DFT results

According to r2SCAN, Ba2O13Ti6 (space group C2/m, No. 12) has an atomic volume of 12.7 Å^3/atom.

According to HSE06, monoclinic SFWO has an atomic volume of 12.6 Å^3/atom. In experiments on Sr2FeWO6 (P21/c), the volume is 12.57 Å³/atom (diffraction).

According to r2SCAN+rVV10, LiPtSb2 (space group P-3m1, No. 164) has an atomic volume of 21.1 Å^3/atom.

At the HSE06+D3 level, HgZn2Te3 (space group Imm2) shows an atomic volume of 29.3 Å^3/atom.

According to r2SCAN, BaPtSn (space group P213, No. 198) has an atomic volume of 30.5 Å^3/atom.

At the r2SCAN level, In23La8 (space group P4/mmm, No. 123) (no spin) shows an atomic volume of 27.8 Å^3/atom.

At the r2SCAN level, O24Sb15Y (space group Pm, No. 6) shows an atomic volume of 18.1 Å^3/atom.

At the PBE0 level, Ba3F32La8Pd (space group P1, No. 1) shows an atomic volume of 14.8 Å^3/atom.

At the HSE06 level, BCs3S3 (space group P21/c, No. 14) shows an atomic volume of 34.9 Å^3/atom. As measured, BCs3S3 (P21/c) has a volume of 33.02 Å³/atom (diffraction).

According to r2SCAN, Pr3Sn (space group Pm-3m, No. 221) has an atomic volume of 31.0 Å^3/atom. Experimentally, it has a volume of 31.06 Å³/atom (diffraction).

At the r2SCAN level, RuTi3 (space group Immm, No. 71) shows an atomic volume of 15.7 Å^3/atom.

According to r2SCAN+rVV10, Cl4Cs6O (space group R-3c, No. 167) has an atomic volume of 37.4 Å^3/atom. As measured, it has a volume of 38.18 Å³/atom (diffraction).